MgMoO4 (I4_1/amd) | r2SCAN | ΔEf: -2.4 eV/atom [experimental value: MgMoO4 (C2/m): formation enthalpy -1400 kJ/mol (298 K, Kubaschewski's thermochemical tables)]
MnMoS4 (P-6m2) | r2SCAN+rVV10 | ΔEf: -0.8 eV/atom
Pt5InGe (P4/mmm) | r2SCAN | ΔEf: -0.5 eV/atom
La3Pd2AgIn3 (P-62m) | r2SCAN | ΔEf: -0.8 eV/atom
Zr4Co3Zn (Pmm2) | r2SCAN | ΔEf: -0.2 eV/atom
Y6Sb3AsS2 (C2/m) | r2SCAN+rVV10 | ΔEf: -1.8 eV/atom
La4Pa3ZrN8 (R-3m) | r2SCAN | ΔEf: -1.8 eV/atom
Ag5AuTe3 (C2/c) | r2SCAN | ΔEf: 0.0 eV/atom
Y3Pd8Au (R3m) | r2SCAN | ΔEf: -0.8 eV/atom
Rb2Pt(OH)6 (R-3) | r2SCAN | ΔEf: -1.2 eV/atom
Rb5Ce2Br12 (C2/m) | r2SCAN+U | ΔEf: -2.0 eV/atom
YCo2B2 (P-1) | r2SCAN | ΔEf: -0.5 eV/atom
LaMgAgGa (F-43m) | r2SCAN | ΔEf: -0.4 eV/atom
Ag5Cl7 (P-1) | r2SCAN+rVV10 | ΔEf: -0.6 eV/atom
ordered Ta0.5Nb0.5CuAl (Amm2) | r2SCAN | ΔEf: -0.3 eV/atom
CsZnBr3 (C2/m) | r2SCAN+rVV10 | ΔEf: -1.5 eV/atom
Tl2SrTa2O7 (I4/mmm) | r2SCAN | ΔEf: -2.7 eV/atom
La5PtAg2 (Pbam) | r2SCAN | ΔEf: -0.4 eV/atom
LiCmTe2 (R-3m) | r2SCAN+rVV10 | ΔEf: -1.4 eV/atom
Mg3Pd12Al (P4/mmm) | r2SCAN | ΔEf: -0.5 eV/atom
YMgAgAl (F-43m) | r2SCAN | ΔEf: -0.3 eV/atom
K2MoO2(PO4) (Fmm2) | r2SCAN+U | ΔEf: -2.3 eV/atom
Sr3MgAl8 (R3m) | r2SCAN | ΔEf: -0.2 eV/atom
RhTi6N4 (Cmcm) | r2SCAN | ΔEf: -1.6 eV/atom
Ba2Pd6CuGe (C2/m) | r2SCAN | ΔEf: -0.5 eV/atom
Fr3SbH2 (P-1) | r2SCAN+rVV10 | ΔEf: -0.3 eV/atom
C4H14Br4N2Pd (P2_1/c) | r2SCAN+rVV10 | ΔEf: -0.4 eV/atom
FeNi15Zn4 (P4/mmm) | r2SCAN | ΔEf: -0.1 eV/atom
Rh2IrZn (P4/mmm) | r2SCAN | ΔEf: -0.2 eV/atom
C10H12Cl2N4O2Zn (P-1) | r2SCAN+rVV10 | ΔEf: -0.3 eV/atom
RbTlPSe4 (P2_1/m) | r2SCAN+rVV10 | ΔEf: -0.5 eV/atom
MgFeSiO4 (Pnma) | r2SCAN+U | ΔEf: -2.7 eV/atom